Calculated properties

* molybdenum ruthenium hydride MoRu2H3 [P3m1]: r2SCAN V/N 8.1 Å3/atom
* chromium rhenium oxide CrReO4 [Cmmm]: r²SCAN+U max. atomic moment 2.38 Bohr magnetons, spontaneous magnetization 0.00 T, absolute DOS spin polarization at E_F 0.0 %, min(E_non-FM) − E_FM -8 meV per magnetic atom [measured: CrReO4 (C2/m): ordered moment 1.91 μB (for Cr, 2 K, neutron powder diffraction)]
* KNbS2 [P-6m2]: r2SCAN V/N 20.1 Å3/atom [measured: KNbS2 (P63/mmc): volume 19.65 Å³/atom (diffraction)]
* NaLaCoWO6 [P2_1]: r²SCAN+U max. atomic moment 2.61 Bohr magnetons, spontaneous magnetization 0.00 T, min(E_non-FM) − E_FM -3 meV per magnetic atom